TPSS predicts that Hf4RhCd [P4/mmm] has a volume of 20.0 Å^3/atom.
PBEsol predicts that LaPtCu2 [R3m] has a volume of 18.9 Å^3/atom.
HSE06 predicts that Ti6Nb2VZn3 [Cmmm] (-2.4% (001) biaxial strain) has a volume of 16.0 Å^3/atom.
HSE06 gives Hg4ZnS4Se [R3m] a volume of 25.4 Å^3/atom.
LDA gives TiSiC2 [P-4m2] (-0.5% uniaxial strain along [110]) a volume of 11.4 Å^3/atom.
r2SCAN gives LiBa4CuC2O10 [I-42m] a volume of 14.1 Å^3/atom.
HSE06 predicts that HfTiCu [I4mm] (-3% [100] uniaxial strain) has a volume of 16.9 Å^3/atom.
rVV10 predicts that Zr3PtSe8 [P-3m1] (external pressure of 1.5 GPa) has a volume of 24.1 Å^3/atom.
r2SCAN predicts that BiCuO4 [Cmmm] (+0.5% biaxial strain in the (001) plane) has a volume of 11.7 Å^3/atom.
optB88-vdW predicts that In2CdF4 [I4/mmm] has a volume of 17.3 Å^3/atom.
MACE-MPA-0 (machine-learned potential) predicts that CaAuMnSi2 [I-4m2] has a volume of 17.9 Å^3/atom.
r2SCAN predicts that Sc2ZrN3 [Immm] (-1% [010] uniaxial strain) has a volume of 11.5 Å^3/atom.
HSE06 gives cubic double perovskite PIN a volume of 13.7 Å^3/atom.
r2SCAN predicts that 2H-barium nickel trioxide [P6_3/mmc] (+2% (0001) biaxial strain) has a volume of 13.7 Å^3/atom. Measurements on unstrained BaNiO3 (P63/mmc) find a volume of 13.20 Å³/atom (diffraction).
TM predicts that In5GaS8 [I-4] has a volume of 22.6 Å^3/atom.
rev-vdW-DF2 gives CaYZn4 [Immm] a volume of 20.6 Å^3/atom.